Simulation summary

We ran DFT (LDA) on a (110) film of AlAs (about 12 Å thick) and found that its E_vac − E_CBM is 4.4 eV.
We ran DFT-PBEsol on the (110) cubic double perovskite BYNO surface (9.0 Å slab) and found that its computed band gap is 2.2 eV. In experiments on bulk Ba2YNbO6 (Fm-3m), the band gap is 3.8 eV (powder, diffuse reflectance).
We ran PET-OMat-S (machine-learned potential) on the Cu_Al[0] defect in copper aluminum telluride in R-3m, #166 (28-atom simulation cell, with respect to the elemental phases) and found that its formation energy is 0.7 eV.
We ran DFT-PBEsol on the (11-20) surface of layered hexagonal AlN in P63/mmc (16.5 Å film) and found that its VBM depth below vacuum is 4.6 eV. Measurements on AlN (P63mc) find an ionisation energy of 9.5 eV (air-exposed epitaxial film, unchanged after sputter and anneal, synchrotron ARUPS).
We ran DFT-PBEsol on Ge1 Si1 W1 in P4/nmm, #129 and found that its density of electronic states g(E) within roughly 0.2 eV on either side of the Fermi level is 0.160 states/eV per atom, its Voigt–Reuss–Hill shear modulus is 170.7 GPa, its polycrystalline Young's modulus (Hill) is 403.0 GPa, its elastic tensor component C11 is 396.5 GPa, its elastic tensor component C12 is 124.6 GPa and its elastic tensor component C13 is 102.3 GPa.
We ran RPBE on the (010) lead(II) sulfite surface in P2_1/m, #11 (8.0 Å slab) and found that its VBM depth below vacuum is 5.7 eV.
We ran rev-vdW-DF2 on the (010) face of HfTi3N2 (hafnium titanium nitride) in Amm2, #38 (10.4 Å slab) (remark: doubtful: it includes the strain energy of another functional's geometry) and found that its surface energy σ is 2.5 J/m².
We ran DFT-PBE on the (11-20) face of Pt-Cu-Al compound PtCuAl3 in P3m1, #156 (6.3 Å slab) and found that its computed band gap is 0.0 eV.
When Al3GaSb4 (aluminum gallium antimonide) in P-43m, #215 is calculated with PBE+D3, the K0 is 53 GPa.
We ran DFT-PBEsol on the (11-20) face of In-Ga-Bi compound InGaBi2 in P3m1, #156 (9.2 Å slab) and found that its VBM depth below vacuum is 4.4 eV.
We ran HSEsol on In4GaSc3N8 in P3m1 and found that its computed max. energy gap near EF is 1.792 eV and its computed occupied-unoccupied gap is 1.792 eV.
When the v_As[0] defect (next to 3 Ga and 1 In) in InGa2As3 (indium gallium arsenide) in Cm, #8 (30-atom simulation cell, with respect to the elemental phases) is calculated with DFT (LDA) (remark: doubtful), the formation energy is 3.0 eV.
When a free-standing 2D crystal of In2 S1 Se1 in Cm, #8 (1 monolayer) is calculated with r2SCAN+D3(BJ)-ATM (remark: doubtful), the E_vac − E_CBM is 4.4 eV.
We ran DFT-r2SCAN on InAlN2 in Cm and found that its minimum nearest-neighbour distance is 1.862 Å.
We ran DFT-PBEsol on the (110) surface of rutile GeO2 in P42/mnm (6.3 Å film) and found that its surface energy σ is 0.8 J/m².
We ran DFT (LDA) on the (11-20) magnesium tin nitride surface in R3m, #160 (3.4 Å slab) and found that its computed min. direct gap is 1.370 eV. When bulk MgSnN2 (alloy, Fm-3m) is measured, the band gap is 2.3 eV.
When the (11-20) Pb2 S1 Se2 Sn1 surface in P3m1, #156 (6.5 Å slab) is calculated with DFT-PBE, the computed min. direct gap is 0.755 eV.
When Ba2ZrTiO6 (barium zirconium titanium oxide) in Fm-3m, #225 is calculated with DFT-PBE, the ΔHf is -3.2 eV per atom.
When the v_Mo[0] defect in MoNiP (molybdenum nickel phosphide) in P-62m, #189 (simulation box of 27 atoms) is calculated with r2SCAN+SOC, the density of electronic states g(E) within roughly 0.4 eV on either side of the Fermi level is 0.555 states/eV per atom.
We ran PBE+D3(BJ) on Ga1 In1 S1 Se1 in R3m, #160 and found that its cell volume per atom is 25 Å3/atom.
When the (010) MnP-type palladium monosilicide surface in Pnma, #62 (3.5 Å slab) is calculated with DFT-r2SCAN (remark: doubtful: it includes the strain energy of another functional's geometry), the surface energy σ is 1.4 J/m².
We ran HSEsol on CdIn2O4 in I41/amd and found that its computed max. energy gap near EF is 2.426 eV and its computed occupied-unoccupied gap is 2.426 eV.
When the (100) face of Ba2PdO3 (barium palladium oxide) in Immm, #71 (5.8 Å slab) is calculated with DFT-r2SCAN, the surface energy σ is 1.4 J/m².
We ran DFT-HSE06 on ZrSn3Se8 (zirconium tin selenide) in P-3m1, #164 and found that its computed band gap is 0.8 eV.